Calculated properties

formula, space group, system, theory, remark, result, observed
tricalcium aluminate, I4/mmm, -, DD-r2SCANH, -, calculated bandgap energy 5.74 eV, -
Sr2HfS4, Pbca, spin-unpolarized, r2SCAN+rVV10, -, calculated smallest direct gap 1.84 eV, -
potassium neodymium tungstate, C2/m, -, r2SCAN meta-GGA, -, density 6.73 g/cm³; formation energy ΔE_cp relative to the most competing phases -34 meV/atom, -
3R β-CuSCN, R3m, -, HSE06 hybrid DFT, -, calculated smallest direct gap 3.77 eV, "CuSCN (rhombohedral beta-CuSCN, R3m): smallest direct gap 3.84 eV (film, UV-vis absorption)"
lanthanum stannate(11-1), P21/c, -, r2SCAN meta-GGA, perhaps lowered by a distortion, surface energy γ 0.84 J m⁻², -
Zn2Si2SbP3, C2, (40-1) surface, r2SCAN meta-GGA, -, surface energy γ 0.83 J m⁻², -
MgFe2O4, Fd-3m, -, HSE06 hybrid DFT, -, calculated bandgap energy 2.48 eV, -
Mo2Ga2C, P63/mmc, -, r2SCAN meta-GGA, -, density 7.89 g/cm³; formation energy ΔE_cp relative to the most competing phases 22 meV/atom; E_coh 5.06 eV per atom; electronic DOS g(E_F) 0.35 per eV per atom, -
TiTaSe, P4/nmm, -, optB86b-vdW, -, density 9.31 g/cm³; formation energy ΔE_cp relative to the most competing phases 32 meV/atom; electronic DOS g(E_F) 0.58 per eV per atom, -
Sc4TeS2(001), Cmcm, -, GGA-PBEsol, -, surface energy γ 0.99 J m⁻², -
calcium telluride, P63/mmc, -, r2SCAN+rVV10, -, elongation of the equilibrium crystal shape 1; Wulff shape flatness 1.02; area fraction of the dominant facet family in the Wulff shape 42 %; mean specific surface energy of the Wulff polyhedron 0.67 J m⁻²; formation energy ΔE_f for a 5 nm crystallite -1.715 eV per atom; sphericity of the Wulff shape 0.95, -
CaCuSeF, P4/nmm, -, r2SCAN with spin-orbit coupling, -, Rashba contribution to the spin texture at the conduction band edge (r2SCAN) 0.00 %; valley splitting at the valence band maximum (r2SCAN) 0.000 meV, -